[r2SCAN+rVV10] osmium diselenide (OsSe2) (Pa-3, cubic): volume = 17.6 Å³ per atom [experiment: volume = 17.52 Å³/atom (diffraction)]
[HSEsol] α-lithium iridate (C2/m, monoclinic): lattice constant a = 5.042 Å, lattice constant b = 8.771 Å, lattice constant c = 5.055 Å, cell angle β = 109.21 degrees [experiment: a = 5.17, b = 8.937, c = 5.123 Å (powder XRD, on the paper's own axes)]
[MS2] AlB2-type lutetium diboride: lattice constant a = 3.206 Å, lattice constant c = 3.702 Å [experiment: a = 3.246, c = 3.704 Å (hexagonal)]
[RPBE] L10 iron platinum: spin moment of Fe = 3.07 μB, spin moment of Pt = 0.38 μB [experiment: ordered moment = 2.8 μB (for Fe, by neutron diffraction, on a bulk sample)]
[optB86b-vdW] Bi4GeTe7 (P-3m1, trigonal): calculated band gap = 0.42 eV [experiment: band gap = 0.21 eV (powder, temperature dependence of resistivity in the intrinsic region)]
[r²SCAN] copper thiophosphate (Cu3PS4) (Pmn21, orthorhombic): volume = 17.2 Å³ per atom [experiment: volume = 17.52 Å³/atom (diffraction)]
[BEEF-vdW] NdAlGe (I41md, tetragonal): energy of formation = -0.66 eV per atom
[HSE06+D3] rock-salt lead(II) telluride (Fm-3m, cubic): TO phonon at Γ = 45.8 cm⁻¹ [experiment: zone-centre TO phonon = 32 cm⁻¹]
[vdW-DF-cx] indium(III) nitride (InN): energy of formation = -0.02 eV per atom [experiment: formation enthalpy = -4.6 kcal/mol (wurtzite, 298 K)]
[r2SCAN+rVV10] hcp holmium: isotropic shear modulus = 31.3 GPa, isotropic Young's modulus = 75.9 GPa, isotropic Poisson's ratio = 0.213, elastic constant C11 = 89.1 GPa, elastic constant C12 = 30.3 GPa, elastic constant C13 = 17.0 GPa [experiment: shear modulus = 26.4 GPa (hcp), Young's modulus = 64.8 GPa (hcp, 300 K), Poisson's ratio = 0.26 (hcp), C11 = 76.5 GPa (hexagonal, single crystal, 298 K), C12 = 25.6 GPa (single crystal), C13 = 21 GPa (hexagonal, single crystal, 298 K)]
[HSE] molybdenum pentafluoride (MoF5) (C2/m, monoclinic) (remark: it relaxed far from the starting structure): net moment = 0.00 μB per atom
[BLYP] cubic pyrochlore silver antimonate: volume = 14.7 Å³ per atom [experiment: volume = 13.44 Å³/atom (298 K, diffraction)]
[HSE] Ca3WO6 (P21/c): volume = 12.8 Å³ per atom [experiment: volume = 12.91 Å³/atom (diffraction)]
[B3LYP] L21 Co2TiAl: lattice constant a = 5.903 Å [experiment: a = 5.847 Å]
[MS2] cobalt gallate (CoGa2O4) (Imma, orthorhombic): spin moment of Co = 2.50 μB
[HSE] yttrium iron garnet (YIG) (remark: of the electrons alone, at long wavelengths): refractive index = 2.14, birefringence = 0.000 [experiment: refractive index = 2.22 (single crystal, at 1153 nm)]
[PBE+D3] Heusler Co2MnGe: lattice constant a = 5.676 Å [experiment: a = 5.744 Å (Cu2MnAl type)]
[HSE] CsGdHgSe3 (Cmcm, orthorhombic) (remark: in its own antiferromagnetic order): net moment = 0.00 μB per atom
[DD-r2SCANH] orthorhombic calcium silicon nitride, r2SCAN-optimized structure: calculated least direct gap = 5.56 eV [experiment: optical gap = 4.16 eV (orthorhombic, approximate value, diffuse reflection spectrum)]
[r²SCAN] ceria (CeO2) (Fm-3m): lattice constant a = 5.441 Å [experiment: a = 5.422 Å (powder X-ray diffraction)]
[revPBE] Ti5Si3 (P63/mcm): lattice constant a = 7.506 Å, lattice constant c = 5.160 Å [experiment: a = 7.444 Å (hexagonal)]
[rVV10] FeV2O4 (Fd-3m): energy of formation = -2.10 eV per atom
[BEEF-vdW] Ba5In4Te4S7 (Imm2): lattice constant a = 4.449 Å, lattice constant b = 40.026 Å, lattice constant c = 7.508 Å [experiment: a = 4.376, b = 39.11, c = 7.345 Å (293 K, diffraction, on the paper's own axes)]
[GGA-PBEsol] α-copper(I) azide: volume = 13.3 Å³ per atom
[B3LYP] geikielite (magnesium metatitanate): energy of formation = -3.28 eV per atom [experiment: formation enthalpy = -1573 kJ/mol (geikielite, rhombohedral, 298 K)]
[HSE] hübnerite (manganese(II) tungstate): bulk modulus = 134 GPa [experiment: bulk modulus = 131 GPa (single crystal, high-pressure single-crystal diffraction of Macavei and Schulz)]
[r²SCAN] CrB-type PrNi: lattice constant a = 3.856 Å, lattice constant b = 10.713 Å, lattice constant c = 4.311 Å [experiment: a = 3.831, b = 10.543, c = 4.369 Å (diffraction, on the paper's own axes)]
[RPBE] ε-iron monosilicide (P213, cubic): bulk modulus = 207 GPa [experiment: bulk modulus = 176 GPa (B20, single crystal, single-crystal X-ray diffraction)]
[DFT-LDA] Er211 (BaEr2CuO5) (Pnma, orthorhombic): energy of formation = -3.10 eV per atom
[r2SCANh] yttrium nickel borocarbide (YNi2B2C) (I4/mmm, tetragonal): energy of formation = -0.55 eV per atom
[r2SCAN+D4] inverse spinel magnesium ferrite (Imma, orthorhombic) (remark: with HSE06's ε∞): highest phonon at Γ with LO-TO splitting = 748 cm⁻¹
[r2SCAN0] SrMn2As2 (P-3m1, trigonal): lattice constant a = 4.352 Å, lattice constant c = 7.326 Å [experiment: a = 4.29, c = 7.24 Å (trigonal, corrugated honeycomb Mn layers, single crystal, 5 K, single-crystal neutron diffraction)]